First-principles data

## NiSO4 (Cmcm)
B3LYP results
lattice parameter along the a axis: 5.189 angstrom
b lattice parameter: 7.978 angstrom
lattice parameter c: 6.470 angstrom
experiment: a = 5.155, b = 7.842, c = 6.338 Å (diffraction, on the paper's own axes)